Computed values

Compound & Symmetry & System & lab value & Functional & Result \\
\hline
SnS & P6$_3$mc, #186 & - & SnS (alpha-SnS, orthorhombic Pnma): smallest direct gap 1.39 eV (single crystal, 27 K, spectroscopic ellipsometry) & r²SCAN+rVV10 & calculated minimum direct band gap 1.14 eV \\
CaAl$_2$SiO$_6$ & P2$_1$/c, #14 & - & - & an estimate of Ce³⁺'s light (r²SCAN+U ΔSCF and a learned potential's force constants) & predicted Stokes shift ΔS of the Ce³⁺ activator 0.41 eV; estimated FWHM of each of the two Ce³⁺ emission bands at 300 K 262 meV \\
PbMg$_2$O$_4$ & P2$_1$/c, #14 & - & - & r2SCAN & atomic volume 12.0 Å^3/atom \\
GdNb2O6 & P-1 & - & - & r²SCAN+rVV10 & heat of formation -3.15 eV per atom \\
Lu$_2$MnMo$_2$O$_{12}$ & Pbcn, #60 & (100) surface, slab: large & - & the study of adsorption in HSE06 (starting from r²SCAN's structures) & E$_{ads}$ of OH (HSE06) 2.36 eV \\
Cs$_2$B$_4$C$_5$N$_3$ & R-3m, #166 & - & - & r²SCAN+rVV10 & heat of formation -0.67 eV per atom \\
Na$_3$La(O$_2$)$_3$ & P1, #1 & - & - & r2SCAN & heat of formation -1.63 eV per atom \\
Cs$_3$BiV$_2$O$_8$ & P-3m1, #164 & - & - & r2SCAN & volumetric mass density 5.06 g/cm^3; energy above the convex hull of competing phases -5 meV atom⁻¹; E$_{coh}$ per atom 4.90 eV per atom \\
Sr$_2$LaAl$_2$O$_7$ & I4/mmm, #139 & neutral O vacancy (VO), O-rich limit & - & r2SCAN & defect formation enthalpy ΔH$_f$ -0.27 eV \\
Mg$_2$In$_2$SeS$_4$ & P-3m1, #164 & - & - & r²SCAN+rVV10 & atomic volume 22.9 Å^3/atom \\
Ba$_2$(SO$_4$)$_2$·H$_2$O & P3$_1$, #144 & start: r²SCAN, carriers: electrons & - & G₀W₀@r²SCAN, with spin-orbit coupling where it matters, at 300 K & conduction-band density of states mass from G₀W₀ 0.53 m₀ \\
InBH$_4$ & F-43m, #216 & - & - & r²SCAN+rVV10 & magnetic moment 0.00 μB per atom \\